First-principles data

[RPBE] ordered LuIn0.5Ga0.5O3 [No. 187]: calculated direct gap E_g,dir = 2.572 eV
[r2SCAN] rock-salt InP: V/N = 20.7 Å³/atom; vs experimental value: InP (F-43m): volume 25.41 Å³/atom (diffraction)
[PBE] Al [Fm-3m]: DOS within ~0.2 eV of E_F = 0.387 states/eV per atom, average v_F = 14.97 10⁵ m/s
[PBE+D3(BJ)] MoReSn2S8 [No. 156]: enthalpy of formation = -0.38 eV atom⁻¹